First-principles data

Zn16Ge15Sb32Te in P-4 by HSEsol → mean atomic volume 28.3 Å³ per atom
ZrTiBCAs in P$\bar{3}$m1, No. 164 by DFT-r2SCAN → mean atomic volume 14.5 Å³ per atom
t-HfO$_2$ by PBE0 → mean atomic volume 11.1 Å³ per atom [experiment: HfO2 (P21/c): volume 11.53 Å³/atom (diffraction)]
Na12(CN2)5 in C2/m by r2SCAN+rVV10 → mean atomic volume 14.1 Å³ per atom
NaGaSi$_2$O$_6$ in Pbca, No. 61 by DFT-r2SCAN → mean atomic volume 10.4 Å³ per atom [experiment: NaGaSi2O6 (C2/c): volume 10.43 Å³/atom (295 K, diffraction)]
KLa$_4$AsTe$_4$ in R$\bar{3}$m, No. 166 by DFT-r2SCAN → mean atomic volume 35.0 Å³ per atom
Ca$_2$OSe in Pmmm, No. 47 by HSEsol → mean atomic volume 20.0 Å³ per atom
Ba3AgCdS3F3 in C222 by HSEsol → mean atomic volume 21.8 Å³ per atom
LiBa$_8$Al$_{12}$AsO$_{24}$ in P$\bar{4}$3m, No. 215 by r2SCANh → mean atomic volume 19.4 Å³ per atom
Mg$_4$InV$_3$P$_{16}$O$_{48}$ in P$\bar{1}$, No. 2 by r2SCAN+U → mean atomic volume 12.4 Å³ per atom
NiSnO$_3$ in R3c, No. 161 by r2SCAN+U → mean atomic volume 11.0 Å³ per atom
InPaO3 in R3m, no spin by DFT-r2SCAN → mean atomic volume 16.6 Å³ per atom